Simulation summary

MACE-MPA-0 (machine-learned potential) gives GeZrO3 in P4mm an average volume per atom of 14.6 A^3/atom.
Measurements on LaTaO4 (Cmc21) find a volume of 13.70 Å³/atom (diffraction). r2SCAN predicts that LaTaO4 in P2/c, No. 13 has an average volume per atom of 13.8 A^3/atom.
In experiments on unstrained InBi (P4/nmm), the volume is 29.88 Å³/atom (diffraction). PBEsol predicts that InBi in P4/nmm, No. 129 (+2.4% [001] uniaxial strain) has an average volume per atom of 29.5 A^3/atom.
MACE-MPA-0 (machine-learned potential) predicts that InSc3AlN5 in R3m, No. 160 has an average volume per atom of 11.2 A^3/atom.
MACE-MPA-0 (machine-learned potential) predicts that Hf4Zr2CS5 in Cm, No. 8 (remark: doubtful: this method may have relaxed the cell to another structure than the given one) has an average volume per atom of 17.0 A^3/atom.
EAM (force field) gives Co3Pb2 in R-3m (remark: doubtful: it relaxed to a cell whose proportions differ from the given one's by over 8%) an average volume per atom of 18.3 A^3/atom.
Measurements on unstrained SrTiO3 (Pm-3m) find a volume of 11.91 Å³/atom (diffraction). SevenNet-l3i5 (machine-learned potential) predicts that cubic SrTiO3 in Pm-3m (+2.4% biaxial strain in the (001) plane) has an average volume per atom of 12.7 A^3/atom.
PBE gives TaMoN2 in P63/mmc (+1.5% biaxial strain in the (10-10) plane) an average volume per atom of 10.8 A^3/atom.
SevenNet-0 (machine-learned potential) gives Pb2ZrHfO6 in Pmm2, No. 25 an average volume per atom of 14.9 A^3/atom.
PBEsol+U predicts that LaTi2TaO8 in I-4m2, No. 119 has an average volume per atom of 13.1 A^3/atom.
In experiments on TaC (Fm-3m), the volume is 11.04 Å³/atom (diffraction). PBE predicts that cubic TaC has an average volume per atom of 11.2 A^3/atom.
PW91 gives 211 MAX phase Zr2CAl an average volume per atom of 17.5 A^3/atom.
Measurements on Ge (Fd-3m) find a volume of 22.63 Å³/atom (298 K, diffraction). PBE gives 2H-Ge an average volume per atom of 23.9 A^3/atom.
r2SCAN predicts that HfCo6Ge3Si3 in P-6m2 has an average volume per atom of 12.2 A^3/atom.
When NbN (Fm-3m) is measured, the volume is 10.52 Å³/atom (diffraction). r2SCAN predicts that rock-salt NbN has an average volume per atom of 11.0 A^3/atom.
rigid-ion Morse (force field) predicts that Sr3ZrTi2O9 in P-3m1, No. 164 (-1.5% isotropic strain within the (11-20) plane) has an average volume per atom of 12.6 A^3/atom.
Experimentally, SiO2 (C2/c) has a volume of 17.22 Å³/atom (diffraction). BKS (force field) predicts that SiO2 in C2/c, No. 15 (remark: doubtful: it relaxed to a cell whose proportions differ from the given one's by over 8%) has an average volume per atom of 13.2 A^3/atom.
As measured, GeTe (Fm-3m) has a volume of 27.27 Å³/atom (diffraction). LDA predicts that α-GeTe in R3m, No. 160 has an average volume per atom of 25.4 A^3/atom.
PET-OMat-S (machine-learned potential) predicts that β-NaFeO2-type MgSiN2 (+1.6% isotropic strain within the (001) plane) has an average volume per atom of 11.1 A^3/atom.
PBE gives YSc2AlN4 in Cccm, No. 66 an average volume per atom of 11.8 A^3/atom.
rSCAN predicts that TiNbN2 in C2/m, No. 12 (+0.75% [010] uniaxial strain) has an average volume per atom of 10.3 A^3/atom.
PBE predicts that Hf3ZrO8 in I-42m (-1.2% biaxial strain in the (100) plane) has an average volume per atom of 11.1 A^3/atom.
PBE gives InAlNSb in P3m1, No. 156 (+2% [0001] uniaxial strain) an average volume per atom of 22.4 A^3/atom.
PBEsol predicts that Nb4CAs3 in Pmmm has an average volume per atom of 16.4 A^3/atom.
AM05 gives HfWN2 in P-3m1, No. 164 an average volume per atom of 10.6 A^3/atom.
PBE+D3(BJ) gives WSeTe in P3m1, No. 156 an average volume per atom of 22.0 A^3/atom.
RPBE gives CsCl-type CaHg in Pm-3m, No. 221 an average volume per atom of 29.1 A^3/atom.
GFN1-xTB (tight binding) predicts that In6PAs5 in P3m1 (-1.2% biaxial strain in the (0001) plane) has an average volume per atom of 27.5 A^3/atom.
PET-OMAD-S (machine-learned potential) predicts that MgPbO2 in Amm2 (-1% biaxial strain in the (010) plane) has an average volume per atom of 14.0 A^3/atom.
As measured, Rh6B2Sn5 (P-62m) has a volume of 15.92 Å³/atom (diffraction). PBEsol gives Rh6B2Sn5 in P-62m, No. 189 an average volume per atom of 16.0 A^3/atom.
PET-OMat-S+D3(BJ) (machine-learned potential) gives YIn5N6 in P-3m1 an average volume per atom of 13.0 A^3/atom.
PBEsol predicts that Co3In2Te2 in R-3m, No. 166 (spin-restricted) has an average volume per atom of 18.1 A^3/atom.